{"compound": "alpha-PbO2-type germania", "method": "PBEsol", "static ε_r": 14, "observed": "GeO2 (P42/mnm): static permittivity 14.5 (single crystal, in the basal plane, infrared reflectance)"}
{"compound": "HCdSCl", "space_group": "P63mc", "method": "PBE", "static ε_r": 12}
{"compound": "Li3OCl", "space_group": "Pm-3m", "method": "PBEsol", "static ε_r": 15}
{"compound": "CdGaAlSe₄", "space_group": "No. 82", "method": "r2SCAN", "static ε_r": 9}